Calculated properties

RbOsF6 in R-3m by GGA-PBEsol -> volume 16.9 Å³/atom
Sn2F3Br in Cmcm by rVV10 -> volume 21.5 Å³/atom
Mg2SnGe2O8 in C2/m by OFR2 -> volume 10.9 Å³/atom
Ta2MoIr in Fm-3m by mBEEF -> volume 15.8 Å³/atom
antiperovskite Lu3InN in Pm-3m by HSE06 hybrid DFT -> volume 20.5 Å³/atom [measured: volume = 20.39 Å³/atom (diffraction)]
cristobalite-type BPO4 in I-4, at 4 gigapascals by vdW-DF3-opt1 -> volume 9.8 Å³/atom [measured: BPO4 (I-4) at ambient pressure: volume = 10.38 Å³/atom (diffraction)]
ZrMo2N3 in P-6m2 by BLYP -> volume 11.2 Å³/atom
EuAgTeF in P4/nmm by BEEF-vdW -> volume 23.5 Å³/atom